Task: estimate the PBEsol result for BMn2 [No. 140].
Answer: atomic volume 8.6 Å³ per atom
Measurements on BMn2 (I4/mcm) find a volume of 9.29 Å³/atom (diffraction).

Q: What does v2-sregTM give for a (001) slab of Ag5Pt7 [No. 12] (20.6 Å film)?
A: The calculated band gap is 0.00 eV.

Q: What does EAM (force field) give for AgAu3Ta6 [No. 38] (remark: doubtful: it relaxed to a cell whose proportions differ from the given one's by over 8%)?
A: The speed of sound (shear waves, polycrystal) is 1.653 km/s and the elastic-constant Debye temperature T_D is 210.7 K.

Task: estimate the PBEsol+U result for NNa12Np4O15 [No. 35].
Answer: largest on-site spin moment 2.234 Bohr magnetons